* double perovskite Sr2MgWO6 [I4/m]: HSE06 theoretical band gap 4.6 eV; vs experiment: optical gap = 3.6 eV (at room temperature, from the onset of optical absorption)
* orthorhombic ordered MoTe0.5Se1.5 [Cmce]: r2SCAN+D4 theoretical band gap 1.0 eV; vs experiment: MoTe0.5Se1.5 (alloy, P63/mmc): optical gap = 1.42 eV (1 layer, photoluminescence peak)